Simulation summary

* ZrTaFe7 (Cm): MACE-MPA-0 (machine-learned potential) (remark: without LO-TO splitting) highest zone-center phonon 311 cm⁻¹
* Ba3LaTa4Ir4 (I4mm): PET-MAD-S 1.6 (machine-learned potential) formation energy -0.4 eV per atom
* chromium silver telluride CrAg<sub>3</sub>Te<sub>4</sub> (No. 215): mBEEF density of states within about 0.4 eV of the Fermi level 0.584 states/eV per atom, spin polarisation near the Fermi level 18.52 %, largest spin moment on one atom 2.959 μB
* GaNbO<sub>4</sub> (gallium orthoniobate) (No. 65): MS2 calculated band gap 2.0 eV
* Sc<sub>2</sub>C (discandium carbide) (No. 164), -1.5% (0001) biaxial strain: HSEsol calculated band gap 0.0 eV
* Ta5Cr4 (I4/mmm): WC density of states within about 0.2 eV of the Fermi level 0.870 states/eV per atom
* ordered EuMg<sub>0.5</sub>Zn<sub>0.5</sub>Al<sub>3</sub> (No. 21), -1.5% (100) biaxial strain: GGA-PBEsol longest distance from Zn to its first shell of neighbours 2.560 Å, strain normal to the (100) plane 0.901 %
* Cs<sub>3</sub>Bi (tricesium bismuthide) (No. 194), with the lattice vectors of Fr<sub>3</sub>Bi: r²SCAN (remark: doubtful: the gap is so narrow that the bands may be crossed or inverted) calculated band gap 0.1 eV; vs measured: unstrained Cs3Bi (phase not stated): band gap 0.5 eV
* Fe<sub>2</sub>Ir<sub>3</sub> intermetallic (No. 12), up-up-down spin configuration: DFT-LDA (remark: doubtful) energy relative to the parallel start -41.26 meV per Fe atom
* NbCr3C4 (Pm-3m): PET-OMat-S (machine-learned potential) (remark: without LO-TO splitting) highest zone-center phonon 687 cm⁻¹
* Ar (argon) (No. 229), under 2 GPa: r2SCAN+D3(BJ) calculated band gap 9.9 eV; vs measured: Ar (solid) at ambient pressure: band gap 14.2 eV (between occupied and unoccupied single-particle bands)
* monoclinic benzene (C<sub>6</sub>H<sub>6</sub>) (No. 14): r2SCAN+D3(BJ) volume 9 Å³ per atom; vs measured: volume 9.30 Å³/atom (298 K, diffraction)
* scandium platinum antimonide ScPt<sub>5</sub>Sb (No. 123): HISS density of states within about 0.2 eV of the Fermi level 0.088 states/eV per atom
* Ba<sub>2</sub>Pt<sub>2</sub>Au<sub>2</sub>BiAsSb<sub>2</sub> (No. 6): GGA-PBEsol volume 24 Å³ per atom
* Fe<sub>7</sub>Ni<sub>2</sub> intermetallic (No. 162): GGA-PBEsol (remark: doubtful: the cell isn't fully relaxed) magnetic moment 0.5 μB per atom
* copper silver aluminum oxide Cu<sub>3</sub>AgAl<sub>4</sub>O<sub>8</sub> (No. 166): BLYP+D3(BJ) volume 10 Å³ per atom